DFT results

Sn2Ge2Si3 in R3m, -0.8% biaxial strain in the (0001) plane | GFN1-xTB (tight binding) | volume per atom: 25 A^3/atom
Co3Ni3Ge2Si4 in Pm, at 8 GPa | BEEF-vdW | volume per atom: 12 A^3/atom
CaMg$_5$As$_4$ in P$\bar{3}$m1, #164, (0001) in-plane biaxial strain of +2% | LDA | calculated energy gap: 0.7 eV
RbKMg2BiSb in Aem2 | optPBE-vdW | calculated E$_g$^dir: 0.801 eV
ZrNb2SiC4 in P3m1 | HSE06 | electronic DOS in a window of about ±0.2 eV centered on the Fermi energy: 0.118 states/eV per atom
MgIn2 in I4/mmm, +4.5% uniaxial strain along [110] | vdW-DF-cx | volume per atom: 24 A^3/atom
alpha-Sr2CrO4 in I4/mmm, spins 120° spiral | PBEsol | electronic DOS in a window of about ±0.4 eV centered on the Fermi energy: 0.441 states/eV per atom | maximum spin magnetic moment on a single atom: 1.375 μ_B | E − E(FM start): 18.90 meV per Cr atom
La3CoInS7 in P63, spins alternating (0001) planes | r²SCAN (remark: doubtful: it includes the strain energy of another functional's geometry) | relative energy (reference: run with ferromagnetic initial moments): -189.7 meV per Co atom
Rh$_5$Co$_7$ in P3m1, #156 | LDA | electronic DOS in a window of about ±0.4 eV centered on the Fermi energy: 1.232 states/eV per atom | spin polarization near the Fermi level: -10.13 % | maximum spin magnetic moment on a single atom: 1.881 μ_B
Zr$_2$CoPdSi$_2$ in C2/m, #12 | PET-OMat-S (machine-learned potential) | isotropic shear modulus μ (Hill approximation): 88.86 GPa | Young's modulus (Voigt–Reuss–Hill average): 225.3 GPa | ν$_{VRH}$: 0.268 | v$_L$ (polycrystal): 6.285 km s⁻¹ | S-wave velocity of the polycrystalline material: 3.539 km s⁻¹ | elastic-constant Debye temperature T$_D$: 467.6 K
LaRuC$_2$ in Amm2, #38 | vdW-DF (remark: doubtful: it includes the strain energy of another functional's geometry) | ΔE relative to Cmcm: 7.17 meV per atom
Rb$_2$CsNbO$_4$ in I$\bar{4}$2m, #121 | SevenNet-0+D3(BJ) (machine-learned potential) (remark: without LO-TO splitting) | highest optical phonon frequency at Γ: 782 cm⁻¹
β-CrPO$_4$, antiferromagnetic order between adjacent (010) planes | PBEsol | maximum spin magnetic moment on a single atom: 2.788 μ_B | energy relative to the FM-initialized state: -6.91 meV per Cr atom [measured: CrPO4 (Cmcm): ordered moment 2.55 μB (for Cr, give or take 0.1, at 5 K, by neutron diffraction, on a powder)]
Cs$_2$ScCl$_5$ in P4/mmm, #123 | PBEsol | frequency of the lowest Γ-point optical mode (negative values denote imaginary frequencies): 39.02 cm⁻¹ | ε$_∞$ (isotropic average): 2.777 | orientationally averaged refractive index in the long-wavelength limit: 1.666 | birefringence (n$_e$ − n$_o$): 0.063
Na3Mn2BiO6 in C2, +2.25% biaxial strain in the (001) plane | MACE-MPA-0 (machine-learned potential) | volume per atom: 13 A^3/atom
Sb2Te3 in P21/m | r2SCANh | median energy of optical transitions: 2.010 eV